Calculated properties

compound  space group  case  observed  method  result
Mg₂LaYSc₂Pt₄  C222  -  -  AM05  density of states within about 0.4 eV of the Fermi energy 0.717 states/eV per atom
chalcopyrite CuBS₂  -  -  optical gap = 3.61 eV (at an unstated temperature, by diffuse reflectance, on a powder)  HSE06  calculated band gap 2.8 eV
WTlOBr₄  C2/m  -  -  HSE06  density of states within about 0.4 eV of the Fermi energy 0.396 states/eV per atom
ordered Sn₀.₇₅Ge₀.₂₅S₀.₅Se₁.₅  P3m1  -1.6% (0001) biaxial strain  -  LDA  strain energy per atom 5.141 meV atom⁻¹; mean biaxial stress (tension positive) -2.271 GPa
ordered Mg₀.₂₅Hg₀.₅Zn₀.₂₅Se  R3m  [0001] axis strained uniaxially by +2.4%  -  HSE06  calculated smallest direct gap 0.866 eV
cesium strontium hydride Cs₂SrH₄  I4/mmm  -  -  PET-MAD-S 1.6+D3(BJ) (machine-learned potential)  compression modulus 15 GPa
ordered Cd₀.₅Hg₀.₂₅Zn₀.₂₅Se₀.₅S₀.₅  Pmm2  -  -  HSE06  mean atomic volume 26 Å³ per atom
titanium molybdenum silicide TiMoSi  P6̄2m  -  -  PBEsol  compression modulus 198 GPa